formula, space group, theory, energy of formation [eV per atom], experimental value
hexagonal holmium manganite, P6₃cm, r2SCAN0, -3.09, -
In(OH)3, R-3, MS2, -1.22, In(OH)3 (Im-3): formation enthalpy -1.33 eV/atom (298 K)
NaInTe2, I4/mcm, AM05, -0.56, -
CaC2-type lutetium dicarbide, -, rVV10, -0.20, formation enthalpy -117 kJ/mol (298 K)
zircon-type ScPO4, I41/amd, HSE06+D3, -3.13, -
CsCl-type RhY, -, "PET-OMat (a learned potential that was trained on PBE), at its own relaxed structure and not DFT's", -0.84, formation enthalpy -152 kJ/mol
hexagonal vanadium disilicide, -, vdW-DF-cx, -0.53, formation enthalpy -30 kcal/mol (298 K)
In₂Au, Fm3̄m, DFT (LDA), -0.27, formation enthalpy -18 kcal/mol (298.15 K)